Simulation summary

Task: estimate the DFT (PBEsol) result for wurtzite BeSe (P63mc).
Answer: mean lattice thermal conductivity at 300 K 88.53 W/(m K), lattice thermal conductivity across the c axis at 300 K 89.75 W/(m K), lattice thermal conductivity along the c axis at 300 K 86.09 W/(m K) and mean lattice thermal conductivity at 300 K with a single isotope of each element 206.9 W/(m K)

Q: What does PET-OMat-S (machine-learned potential) give for tetragonal Cd$_{6}$SeTe$_{5}$ (P$\bar{4}$m2) (remark: doubtful)?
A: The mean lattice thermal conductivity at 300 K is 4.222 W/(m K), the lattice thermal conductivity across the c axis at 300 K is 4.241 W/(m K), the lattice thermal conductivity along the c axis at 300 K is 4.183 W/(m K) and the mean lattice thermal conductivity at 300 K with a single isotope of each element is 4.278 W/(m K).

Q: What does DFT (PBEsol) give for rhombohedral MgZnSe$_{2}$ (R$\bar{3}$m) (-1% biaxial strain in the (0001) plane) (remark: doubtful)?
A: The mean lattice thermal conductivity at 300 K is 1.505 W/(m K), the lattice thermal conductivity across the c axis at 300 K is 1.478 W/(m K), the lattice thermal conductivity along the c axis at 300 K is 1.559 W/(m K) and the mean lattice thermal conductivity at 300 K with a single isotope of each element is 1.515 W/(m K).

Q: What does DFT (r2SCAN) give for rhombohedral CdInBiTe (R3m) (remark: doubtful: two programs disagree under PBEsol)?
A: The mean lattice thermal conductivity at 300 K is 4.889 W/(m K), the lattice thermal conductivity across the c axis at 300 K is 4.949 W/(m K) and the mean lattice thermal conductivity at 300 K with a single isotope of each element is 4.929 W/(m K).

Task: estimate the PET-MAD-S 1.6+D3(BJ) (machine-learned potential) result for monoclinic KSbS$_{2}$ (C2/c).
Answer: mean lattice thermal conductivity at 300 K 1.567 W/(m K) and mean lattice thermal conductivity at 300 K with a single isotope of each element 1.571 W/(m K)
In the lab, KSbS2 (C2/c) shows a thermal conductivity of 1.58 W/(m K) (300 K).

Q: What does PET-OMAD-S (machine-learned potential) give for zinc blende InP?
A: The mean lattice thermal conductivity at 300 K is 61.87 W/(m K) and the mean lattice thermal conductivity at 300 K with a single isotope of each element is 62.52 W/(m K).
When it is measured, the thermal conductivity is 0.68 W/(cm K) (300 K, n-type).

Q: What does PET-OMAD-S (machine-learned potential) give for monoclinic Li$_{2}$CO$_{3}$?
A: The mean lattice thermal conductivity at 300 K is 5.750 W/(m K) and the mean lattice thermal conductivity at 300 K with a single isotope of each element is 5.783 W/(m K).
In the lab, Li2CO3 (C2/c) shows a thermal conductivity of 1.463 W/(m K) (solid).

Task: estimate the DFT (PBEsol) result for rhombohedral CaCN$_{2}$ (R$\bar{3}$m).
Answer: mean lattice thermal conductivity at 300 K 17.68 W/(m K), lattice thermal conductivity across the c axis at 300 K 17.38 W/(m K), lattice thermal conductivity along the c axis at 300 K 18.27 W/(m K) and mean lattice thermal conductivity at 300 K with a single isotope of each element 17.93 W/(m K)

Task: estimate the PET-OMAD-S+D3(BJ) (machine-learned potential) result for CdHgS2 (P3m1) (4 + 4 superlattice).
Answer: mean lattice thermal conductivity at 300 K 1.169 W/(m K), lattice thermal conductivity across the c axis at 300 K 1.438 W/(m K), lattice thermal conductivity along the c axis at 300 K 0.631 W/(m K) and mean lattice thermal conductivity at 300 K with a single isotope of each element 1.189 W/(m K)

Task: estimate the PET-OMAD-S (machine-learned potential) result for trigonal RbLaS2 (#164).
Answer: mean lattice thermal conductivity at 300 K 2.124 W/(m K), lattice thermal conductivity across the c axis at 300 K 2.512 W/(m K), lattice thermal conductivity along the c axis at 300 K 1.348 W/(m K) and mean lattice thermal conductivity at 300 K with a single isotope of each element 2.128 W/(m K)

Task: estimate the PET-MAD-S 1.6 (machine-learned potential) result for roquesite (CuInS$_{2}$) (-3% biaxial strain in the (001) plane).
Answer: mean lattice thermal conductivity at 300 K 6.621 W/(m K), lattice thermal conductivity across the c axis at 300 K 6.012 W/(m K), lattice thermal conductivity along the c axis at 300 K 7.839 W/(m K) and mean lattice thermal conductivity at 300 K with a single isotope of each element 6.643 W/(m K)
When unstrained CuInS2 (chalcopyrite, I-42d) is measured, the thermal conductivity is 0.037 W/(cm K).

Task: estimate the PET-MAD-S 1.6 (machine-learned potential) result for smithsonite (ZnCO$_{3}$) (R$\bar{3}$c) (at 3 GPa).
Answer: mean lattice thermal conductivity at 300 K 6.269 W/(m K), lattice thermal conductivity across the c axis at 300 K 6.028 W/(m K), lattice thermal conductivity along the c axis at 300 K 6.752 W/(m K) and mean lattice thermal conductivity at 300 K with a single isotope of each element 6.376 W/(m K)
In the lab, ZnCO3 (R-3c) shows a thermal conductivity of 3.47 W/(m K) (polycrystal, 308 K, Birch-type apparatus on machined disks) and a thermal conductivity of 3.31 W/(m K) (polycrystal, 99% dense, 308 K, measured on a machined disk).

Task: estimate the DFT (PBEsol) result for CdHg2S3 (P3m1) (remark: doubtful).
Answer: mean lattice thermal conductivity at 300 K 1.678 W/(m K), lattice thermal conductivity across the c axis at 300 K 1.797 W/(m K) and mean lattice thermal conductivity at 300 K with a single isotope of each element 1.692 W/(m K)

Q: What does PET-MAD-S 1.6 (machine-learned potential) give for 4H-SiC (+0.5% biaxial strain in the (10-10) plane)?
A: The mean lattice thermal conductivity at 300 K is 375.0 W/(m K), the lattice thermal conductivity across the c axis at 300 K is 399.1 W/(m K), the lattice thermal conductivity along the c axis at 300 K is 326.8 W/(m K) and the mean lattice thermal conductivity at 300 K with a single isotope of each element is 410.8 W/(m K).
As measured, SiC (4H, P63mc) has a thermal conductivity of 4.9 W/(cm K) (very high purity, lightly n-type). As measured, unstrained SiC (4H, P63mc) has a thermal conductivity of 471 W/(m K) (single crystal, in the basal plane, 300 K, semi-insulating) and a thermal conductivity of 324 W/(m K) (single crystal, along c, 300 K, semi-insulating).

Task: estimate the PET-MAD-S 1.6+D3(BJ) (machine-learned potential) result for trigonal Zn$_{2}$SSe (P3m1) (at 4 GPa).
Answer: mean lattice thermal conductivity at 300 K 19.13 W/(m K), lattice thermal conductivity across the c axis at 300 K 20.16 W/(m K), lattice thermal conductivity along the c axis at 300 K 17.06 W/(m K) and mean lattice thermal conductivity at 300 K with a single isotope of each element 20.13 W/(m K)

Q: What does DFT (PBEsol) give for trigonal CaMg$_{2}$Bi$_{2}$ (P$\bar{3}$m1)?
A: The mean lattice thermal conductivity at 300 K is 4.172 W/(m K), the lattice thermal conductivity across the c axis at 300 K is 4.021 W/(m K), the lattice thermal conductivity along the c axis at 300 K is 4.474 W/(m K) and the mean lattice thermal conductivity at 300 K with a single isotope of each element is 4.191 W/(m K).
In experiments on it, the thermal conductivity is 2.91 W/(m K) (polycrystal, 295 K, less the electrons' part, measured total less Wiedemann-Franz electronic part).

Q: What does DFT (r2SCAN) give for tetragonal RbNaMg$_{2}$Sb$_{2}$ (P4mm)?
A: The mean lattice thermal conductivity at 300 K is 1.512 W/(m K), the lattice thermal conductivity across the c axis at 300 K is 2.055 W/(m K), the lattice thermal conductivity along the c axis at 300 K is 0.427 W/(m K) and the mean lattice thermal conductivity at 300 K with a single isotope of each element is 1.534 W/(m K).

Q: What does PET-OMAD-S (machine-learned potential) give for rhombohedral Mg$_{3}$Zn$_{2}$O$_{5}$ (R$\bar{3}$m) (at 4 GPa)?
A: The mean lattice thermal conductivity at 300 K is 10.48 W/(m K), the lattice thermal conductivity across the c axis at 300 K is 12.18 W/(m K), the lattice thermal conductivity along the c axis at 300 K is 7.081 W/(m K) and the mean lattice thermal conductivity at 300 K with a single isotope of each element is 10.79 W/(m K).

Task: estimate the PET-OMat-S (machine-learned potential) result for rhombohedral Ga$_{8}$PAs$_{7}$ (R3m).
Answer: mean lattice thermal conductivity at 300 K 22.81 W/(m K), lattice thermal conductivity across the c axis at 300 K 24.98 W/(m K), lattice thermal conductivity along the c axis at 300 K 18.47 W/(m K) and mean lattice thermal conductivity at 300 K with a single isotope of each element 23.19 W/(m K)

Q: What does DFT (r2SCAN) give for tetragonal GeSi$_{3}$ (P$\bar{4}$m2) (remark: doubtful: two programs disagree under PBEsol)?
A: The mean lattice thermal conductivity at 300 K is 87.52 W/(m K), the lattice thermal conductivity along the c axis at 300 K is 76.38 W/(m K) and the mean lattice thermal conductivity at 300 K with a single isotope of each element is 98.14 W/(m K).
Experiment gives Si0.75Ge0.25 (alloy, amorphous) a thermal conductivity of 0.76 W/(m K) (298 K, sputtered film, out-of-plane) and a thermal conductivity of 0.76 W/(m K) (298 K, cross-plane, sputtered film).

Q: What does PET-OMat-S (machine-learned potential) give for In2BiP (P-4m2)?
A: The mean lattice thermal conductivity at 300 K is 3.892 W/(m K), the lattice thermal conductivity across the c axis at 300 K is 4.218 W/(m K), the lattice thermal conductivity along the c axis at 300 K is 3.240 W/(m K) and the mean lattice thermal conductivity at 300 K with a single isotope of each element is 3.894 W/(m K).

Q: What does DFT (PBEsol) give for cubic AlSb?
A: The mean lattice thermal conductivity at 300 K is 39.64 W/(m K) and the mean lattice thermal conductivity at 300 K with a single isotope of each element is 40.44 W/(m K).
Measurements on AlSb (F-43m) find a thermal conductivity of 0.57 W/(cm K) (cubic, 300 K).

Q: What does PET-MAD-S 1.6 (machine-learned potential) give for cubic MgCdIn$_{4}$O$_{8}$ (F$\bar{4}$3m)?
A: The mean lattice thermal conductivity at 300 K is 11.91 W/(m K) and the mean lattice thermal conductivity at 300 K with a single isotope of each element is 11.99 W/(m K).

Task: estimate the PET-OMAD-S (machine-learned potential) result for zircon-type ScVO$_{4}$.
Answer: mean lattice thermal conductivity at 300 K 3.703 W/(m K), lattice thermal conductivity across the c axis at 300 K 3.652 W/(m K), lattice thermal conductivity along the c axis at 300 K 3.803 W/(m K) and mean lattice thermal conductivity at 300 K with a single isotope of each element 3.706 W/(m K)